PBEsol predicts that titanium dioxide(B) (space group #12) (-0.75% biaxial strain in the (100) plane) has an a of 12.25 angstrom, a cell parameter along the b axis of 3.706 angstrom, a unit-cell parameter c of 6.488 angstrom, a mass per unit volume of 3.759 g/cm^3, a ⟨d$_{NN}$⟩ of 1.847 angstrom and a shortest bond length from Ti to its first coordination sphere of 1.764 angstrom. As measured, TiO2 (C2/m) has a = 12.179, b = 3.741, c = 6.525 Å (powder, diffraction, on the paper's own axes). As measured, unstrained TiO2 (TiO2(B), monoclinic, C2/m) has a density of 3.73 g/cm³.

PBE gives In3GaSb4 (space group Cm) (-1% biaxial strain in the (001) plane) a total energy per atom referenced to zero strain of 1.425 meV atom⁻¹ and a mean biaxial stress (tension positive) of -0.668 GPa.

PBE gives DyVB4 (space group Pbam) a cell volume per atom of 10 Å^3/atom.

rev-vdW-DF2 gives B$_2$NP (space group #187) a cell volume per atom of 12 Å^3/atom.

optB88-vdW predicts that ZrRu$_2$N$_3$ (space group #139) (remark: doubtful: it includes the strain energy of another functional's geometry) has a formation enthalpy of -0.3 eV atom⁻¹.

PBE gives lanthanum yttrium oxide (space group #156) (+1.2% biaxial strain in the (0001) plane) (remark: without LO-TO splitting) an ω$_{max}$(Γ) of 480 1/cm.

PBEsol predicts that w-boron nitride (+2% uniaxial strain along [11-20]) has a strain averaged over the two transverse directions of -0.194 %.

LDA predicts that ordered In$_{0.5}$Al$_{0.5}$N (space group #160) (at 3 GPa) has a calculated minimum vertical band gap of 0.923 eV. When In0.5Al0.5N (alloy, wurtzite, P63mc) is measured, the optical gap is 2.56 eV (film, sputtered on sapphire, degenerate n-type 10^20-10^21 cm-3, Burstein-Moss shifted).